rVV10 predicts that In2SeS5 in #1 has a mean atomic volume of 26.4 Å³/atom.

PET-MAD-S 1.6+D3(BJ) (machine-learned potential) gives potassium hexafluorotantalate(V) in #148 a mean atomic volume of 23.1 Å³/atom.

DFT-r2SCAN gives Zr3Pt4Sb4 in #121 a mean atomic volume of 23.2 Å³/atom.

DFT-HSE06 gives NiRu3Co4 in #21 (remark: doubtful) a mean atomic volume of 12.7 Å³/atom.

GAM gives zinc-blende InSb in F-43m (+2.4% uniaxial strain along [110]) a mean atomic volume of 39.0 Å³/atom. When unstrained InSb (F-43m) is measured, the volume is 33.85 Å³/atom (diffraction).

DFT-PBEsol predicts that SrAlLaIn in #99 has a mean atomic volume of 29.2 Å³/atom.

DFT-PBEsol predicts that Li2CdSiSe2STe in Cm (+2.4% biaxial strain in the (001) plane) has a mean atomic volume of 24.2 Å³/atom.

HISS gives La6As2SbBi3 in C2/m a mean atomic volume of 33.9 Å³/atom.

TM gives K2TaRuO6 in Fm-3m (remark: not the ground state; doubtful: the cells may be in different spin or electronic states, so their differences needn't come from the stated change) a mean atomic volume of 12.3 Å³/atom.

r2SCANh gives β-germanium(IV) nitride in #176 (at p = 15 GPa) a mean atomic volume of 11.5 Å³/atom.

r2SCAN+D3(BJ) gives Na2CsNbO4 in #121 a mean atomic volume of 17.6 Å³/atom.

r2SCAN-L gives TiVAl6 in P4/mmm a mean atomic volume of 14.9 Å³/atom.